DFT results

Al$_{2}$Ca$_{3}$P$_{4}$ (#58) / hybrid DFT (HSE06) / calculated least direct gap 1.65 eV / calculated band gap with spin-orbit coupling 1.65 eV
IrNa$_{2}$KBr$_{6}$ (#146) / hybrid DFT (HSE06) / calculated least direct gap 3.36 eV / calculated band gap with spin-orbit coupling 3.20 eV / calculated least direct gap with spin-orbit coupling 3.20 eV
AuSiP (#160) / hybrid DFT (HSE06) / calculated least direct gap 1.64 eV / calculated band gap with spin-orbit coupling 1.34 eV / calculated least direct gap with spin-orbit coupling 1.42 eV
SrGdAl3O7 (Cmm2) / hybrid DFT (HSE06) / calculated least direct gap 6.18 eV
Lu$_{4}$Ca$_{3}$O$_{9}$ (#146) / hybrid DFT (HSE06) / calculated least direct gap 5.38 eV / calculated band gap with spin-orbit coupling 5.34 eV / calculated least direct gap with spin-orbit coupling 5.34 eV
Zn$_{2}$HgMgS$_{4}$ (#121) / hybrid DFT (HSE06) / calculated least direct gap 2.68 eV / calculated band gap with spin-orbit coupling 2.66 eV / calculated least direct gap with spin-orbit coupling 2.66 eV
Ca$_{2}$AtBr$_{3}$ (#166) / hybrid DFT (HSE06) / calculated least direct gap 4.72 eV / calculated band gap with spin-orbit coupling 4.01 eV / calculated least direct gap with spin-orbit coupling 4.01 eV
C$_{14}$H$_{14}$Cl$_{2}$Sn (#15) / r²SCAN+rVV10 / calculated least direct gap 3.24 eV / calculated band gap with spin-orbit coupling 3.08 eV
TaK$_{2}$Cl$_{4}$F$_{2}$ (#12) / hybrid DFT (HSE06) / calculated least direct gap 2.49 eV
TcCeBaN$_{4}$ (#11) / hybrid DFT (HSE06) / calculated least direct gap 1.93 eV
DyO$_{2}$H$_{2}$Br (#11) / hybrid DFT (HSE06) (remark: 4f levels left out) / calculated least direct gap 5.20 eV
Mo$_{2}$CuCaBa$_{2}$F$_{14}$ (#15) / hybrid DFT (HSE06) / calculated least direct gap 2.40 eV
MnAsO$_{4}$ (#14) / hybrid DFT (HSE06) / calculated least direct gap 2.94 eV
Rb3KIn2I6 (C2/m) / r²SCAN+rVV10 / calculated least direct gap 3.06 eV / calculated band gap with spin-orbit coupling 2.96 eV
K2AgPuCl8 (P2/m) / hybrid DFT (HSE06) / calculated least direct gap 1.56 eV
VMnF$_{4}$ (#65) / hybrid DFT (HSE06) / calculated least direct gap 3.20 eV
FeCrO3 (R-3) / GW (G₀W₀@r²SCAN) / calculated least direct gap 1.64 eV / calculated band gap with spin-orbit coupling 1.59 eV / distance between the two spins' valence tops 1.14 eV / distance between the two spins' conduction bottoms 1.90 eV / quasiparticle weight at valence top 0.66 / quasiparticle weight at conduction bottom 0.63; vs measured: FeCrO3 (alloy, R-3c): band gap 1.67 eV (diffuse reflectance at room temperature)
Ca$_{6}$As$_{2}$PCl$_{3}$ (#12) / hybrid DFT (HSE06) / calculated least direct gap 2.27 eV / calculated band gap with spin-orbit coupling 2.05 eV
Sn$_{2}$BaS$_{3}$ (#6) / hybrid DFT (HSE06) / calculated least direct gap 1.22 eV / calculated band gap with spin-orbit coupling 1.20 eV / calculated least direct gap with spin-orbit coupling 1.20 eV
NaAuI$_{4}$O$_{12}$ (#14) / DFT (r2SCAN) / calculated least direct gap 2.52 eV / calculated band gap with spin-orbit coupling 2.48 eV; vs measured: NaAuI4O12 (P1): band gap 2.6 eV
TiOF2 (C2221) / hybrid DFT (HSE06) / calculated least direct gap 5.04 eV / calculated band gap with spin-orbit coupling 5.04 eV; vs measured: TiOF2 (cubic, Pm-3m): band gap 2.97 eV (powder, UV-Vis diffuse reflectance)
C$_{30}$H$_{22}$Cl$_{6}$N$_{6}$Pd (#2) / hybrid DFT (HSE06) / calculated least direct gap 2.45 eV / calculated band gap with spin-orbit coupling 2.42 eV
GaY$_{3}$Se$_{6}$ (#36) / hybrid DFT (HSE06) / calculated least direct gap 2.42 eV / calculated band gap with spin-orbit coupling 2.33 eV
C$_{8}$H$_{18}$Cl$_{3}$FeN$_{2}$O$_{6}$ (#5) / hybrid DFT (HSE06) / calculated least direct gap 3.60 eV
CrCu$_{2}$F$_{6}$ (#58) / hybrid DFT (HSE06) / calculated least direct gap 0.39 eV
Cu$_{2}$SrGeS$_{4}$ (#121) / hybrid DFT (HSE06) / calculated least direct gap 1.97 eV / calculated band gap with spin-orbit coupling 1.97 eV; vs measured: Cu2SrGeS4 (trigonal): band gap 2.8 eV
MnAg$_{2}$F$_{6}$ (#12) / hybrid DFT (HSE06) / calculated least direct gap 2.93 eV
U$_{2}$Ag$_{2}$RbS$_{6}$ (#2) / hybrid DFT (HSE06) / calculated least direct gap 0.49 eV
C$_{22}$H$_{24}$CuN$_{4}$O$_{4}$ (#2) / hybrid DFT (HSE06) / calculated least direct gap 3.94 eV
Ag$_{2}$BaGeSe$_{2}$S$_{2}$ (#5) / hybrid DFT (HSE06) / calculated least direct gap 1.32 eV / calculated band gap with spin-orbit coupling 1.27 eV
YRb$_{3}$F$_{7}$ (#8) / hybrid DFT (HSE06) / calculated least direct gap 3.14 eV
CH$_{2}$N$_{4}$ (#1) / r²SCAN+rVV10 / calculated least direct gap 5.71 eV